{"formula": "Cs₂LiAsO₄", "sg": "Cmc2₁", "xc": "r2SCAN", "remark": "signs depend on the cell's orientation", "second-harmonic generation coefficient d33 [pm/V]": -1.56, "second-harmonic generation coefficient d31 [pm/V]": 1.50, "second-harmonic generation coefficient d32 [pm/V]": -0.49}
{"formula": "Sm₂(CN₂)₃", "sg": "C2/m", "case": "hole transport", "xc": "r2SCAN + spin-orbit coupling", "maximum PF/τ at room temperature [×10¹⁰ W/(m K² s)]": 10, "maximum PF/τ at 600 K [×10¹⁰ W/(m K² s)]": 20, "maximum PF/τ at 900 K [×10¹⁰ W/(m K² s)]": 25}
{"formula": "ZnSiO₃ (zinc metasilicate)", "sg": "Ibam", "xc": "r2SCAN", "remark": "without LO-TO splitting", "ω_max(Γ) [cm^-1]": 1091}
{"formula": "RbEuO₂", "sg": "R3̄m", "xc": "r2SCAN", "energy above the convex hull [meV/atom]": 0.0, "cohesive energy [eV/atom]": 4.66, "mass per unit volume [g/cc]": 6.22}
{"formula": "Ba3SiS5", "sg": "I4/mcm", "xc": "r2SCAN and r2SCAN+rVV10", "clamped-ion dielectric permittivity ε(∞)": 4.85, "ionic part of the relative permittivity": 9.13, "RI": 2.20, "optical anisotropy Δn": 0.015, "optical reflectivity at photon energies below Eg": 0.141, "electronic dipole polarizability [Å³ per formula unit]": 32.1}
{"formula": "YAuTe₂", "sg": "Amm2", "xc": "r2SCAN + spin-orbit coupling", "remark": "The undoped crystal's own electrons and holes change the coefficient by 10 μV/K or more up to 10²¹ per cm³ at 300 K, up to 10²¹ at 600 K and up to 10²¹ at 900 K, and the second set's often at heavier doping and lower temperature too. Those values, of which some even have their sign reversed, hang on the overlap, and on giving electrons and holes the same relaxation time. r2SCAN can close a real gap. HSE06 gives these bands no gap", "intrinsic electrical conductivity in the c direction divided by the relaxation time at room temperature [×10¹⁸ per Ω m s]": 3.0, "intrinsic electrical conductivity in the c direction divided by the relaxation time at 600 K [×10¹⁸ per Ω m s]": 3.1, "intrinsic electrical conductivity in the c direction divided by the relaxation time at 900 K [×10¹⁸ per Ω m s]": 3.4}
{"formula": "ordered AgInSe₀.₅S₁.₅", "sg": "C2", "case": "hole transport", "xc": "r2SCAN + spin-orbit coupling", "remark": "The undoped crystal's own electrons and holes change the coefficient by 10 μV/K or more up to 10¹⁹ per cm³ at 900 K, and the second set's often at heavier doping and lower temperature too. Those values hang on the gap, and on giving electrons and holes the same relaxation time. r2SCAN usually makes a gap too narrow. HSE06 gives these bands a gap of 1.36 eV", "S at carrier concentration 1e+18 cm⁻³ and T = 300 K [uV/K]": 478, "S at carrier concentration 1e+19 cm⁻³ and T = 300 K [uV/K]": 290, "S at carrier concentration 1e+20 cm⁻³ and T = 300 K [uV/K]": 146, "S at carrier concentration 1e+21 cm⁻³ and T = 300 K [uV/K]": 67}
{"formula": "FeSi-type ruthenium monosilicide", "xc": "r2SCAN", "orientationally averaged clamped-ion permittivity": 34.54}
{"formula": "CsNa₃P₄O₁₂·4H₂O", "sg": "Imm2", "xc": "r2SCAN", "rms displacement u_rms of Cs along [100] at T = 298 K [Å]": 0.246, "rms vibrational amplitude of Cs in the b direction at 298 K [Å]": 0.176, "√⟨u_c²⟩ of Cs at 298 K [Å]": 0.129, "rms displacement u_rms of Na along [100] at T = 298 K [Å]": 0.122, "rms vibrational amplitude of Na in the b direction at 298 K [Å]": 0.119, "√⟨u_c²⟩ of Na at 298 K [Å]": 0.139}
{"formula": "CaY₂S₄", "sg": "Pnma", "case": "at 300 K", "xc": "r2SCAN", "third- to second-order force ratio F3/F2 in percent at classical thermal displacements": 18, "four-phonon scattering as a percentage of all scattering of heat-carrying phonons": 5, "percent of lattice heat conduction due to interband phonon tunneling": 8}
{"formula": "As₂O₃ (arsenic trioxide)", "sg": "P2₁", "xc": "r2SCAN+rVV10", "remark": "without LO-TO splitting", "ω_max(Γ) [cm^-1]": 830, "measured": "As2O3 (P21/c): highest zone-centre phonon = 814 cm⁻¹ (Raman)"}
{"formula": "SrCu₃O₄", "sg": "Cmmm", "xc": "r2SCAN", "pressure shift rate of the highest-frequency vibrational mode [cm-1/GPa]": 4.1, "−d ln ω_max/d ln V": 0.48, "smallest Gruneisen parameter of phonon modes at 50 cm-1 and above": -0.4, "bulk modulus (K) [GPa]": 70}
{"formula": "GeAsSe", "sg": "Pnna", "xc": "r2SCAN and r2SCAN+rVV10", "static relative permittivity": 10.8}
{"formula": "Rb₂Zn(H₂P₂O₇)₂·2H₂O", "sg": "P1̄", "xc": "r2SCAN", "clamped-ion dielectric permittivity ε(∞)": 2.32, "ionic part of the relative permittivity": 3.28, "RI": 1.52, "optical anisotropy Δn": 0.034, "optical reflectivity at photon energies below Eg": 0.043, "electronic dipole polarizability [Å³ per formula unit]": 26.9}
{"formula": "Ti₂Pd₂InSb", "sg": "I4̄2d", "case": "at 600 K", "xc": "r2SCAN", "κL along a in a single 100 nm grain [W/mK]": 3.4, "κL along b in a single 100 nm grain [W/mK]": 3.4, "lattice thermal conductivity along the c axis within a single 100 nm grain [W/mK]": 3.2}
{"formula": "TlIn₃S₅", "sg": "C2/m", "xc": "r2SCAN", "isochoric specific heat capacity (298 K) [J g⁻¹ K⁻¹]": 0.295}